First-principles data

Calculations on Nb4C3N (Pmm2) with DFT-PBE yield a cell volume per atom of 11.4 Å3/atom.
With MS2, we obtain for ordered Cd₀.₆Hg₀.₄Te (I4̄m2) a cell volume per atom of 34.5 Å3/atom.
Calculations on MoNb₂TiN₄ (P3m1) (+0.5% (112̄0) biaxial strain) with DFT-PBE yield a cell volume per atom of 10.5 Å3/atom.
With EAM (force field), we obtain for TaMo3 (P4/mmm) a cell volume per atom of 16.1 Å3/atom.
Calculations on ordered Ga₀.₅Al₀.₅P (P3m1) (+0.75% uniaxial deformation along [112̄0]) with PET-OMat-S (machine-learned potential) yield a cell volume per atom of 21.0 Å3/atom.
Calculations on CPb₂O₆ (C2) with revPBE yield a cell volume per atom of 13.2 Å3/atom.
Calculations on ordered Sn₀.₂₅Ge₀.₇₅S (C2/m) (-1% (001) biaxial strain) with DFT (LDA) yield a cell volume per atom of 19.6 Å3/atom.
Calculations on L21 AlFe₂Nb (-0.75% (001) biaxial strain) with DFT-PBE yield a cell volume per atom of 12.8 Å3/atom.
In the lab, Rb2IrF6 (P-3m1) shows a volume of 16.45 Å³/atom (296 K, diffraction). Calculations on Rb2IrF6 (P-3m1) with DFT-PBE yield a cell volume per atom of 17.7 Å3/atom.
With DFT-PBEsol, we obtain for ordered Li₃Cd₀.₅Zn₀.₅ (R3̄m) (-1.2% (0001) biaxial strain) a cell volume per atom of 16.5 Å3/atom.
With GFN1-xTB (tight binding), we obtain for ordered Sn₀.₅Ge₀.₅ (F222) (-2.4% (100) biaxial strain) a cell volume per atom of 19.7 Å3/atom.
Calculations on GaIn₂AsSb₂ (Pmn2₁) (-1.2% uniaxial deformation along [100]) with DFT-PBEsol yield a cell volume per atom of 30.2 Å3/atom.
Calculations on VNaSe₂O₈ (C2/m) with PBE+U yield a cell volume per atom of 14.4 Å3/atom.
Calculations on Zn₂Mg₂S₃Se (P3m1) with DFT-PBEsol yield a cell volume per atom of 21.7 Å3/atom.
Calculations on Ga₂In₂P₃As (Pm) with DFT-PBEsol yield a cell volume per atom of 23.4 Å3/atom.
Calculations on In3Al2PSb4 (R3m) with PET-MAD-S 1.6 (machine-learned potential) yield a cell volume per atom of 30.7 Å3/atom.